Simulation summary

niobium telluride (NbTe2) (space group Pa-3) | rev-vdW-DF2 | cell volume per atom 27.0 Å³ per atom; vs lab value: NbTe2 (C2/m): volume 26.20 Å³/atom (diffraction)
Ba3NbFe2S9 (space group P-3m1) | AM05 | magnetic moment 0.50 μB/atom